Calculated properties

crystal & symmetry & system & theory & result & experiment \\
\hline
MgBe2H6 & Ibam & - & DFT-HSE06 & calculated direct band gap 6.28 eV & - \\
Ni6Be3Si2 & R-3m & compare: mixture & PBE against the same mixture & PBE decomposition energy E$_{d}$ (compound minus competing-phase mixture) 28 meV per atom & - \\
MnSrLi$_{3}$N$_{3}$ & R$\bar{3}$ & - & DFT-r2SCAN & V/N 11.6 Å3/atom & volume 11.82 Å³/atom (diffraction) \\
Pt$_{3}$LaAs & P4/nmm & - & DFT-r2SCAN & heat of formation -1.00 eV/atom & - \\